Calculated properties

rev-vdW-DF2 run on TiMoS4 (space group P-6m2) finished: volume = 18.3 Å3/atom
revTPSS run on CuAl2-type CrSb2 (space group I4/mcm), spins alternating (110) planes finished: average DOS within approximately ±0.4 eV of the Fermi level = 0.608 states/eV per atom, maximum atom-resolved spin moment = 2.505 μB; vs expt.: CrSb2 (orthorhombic marcasite, Pnnm): ordered moment 1.9 μB (for Cr, neutron diffraction)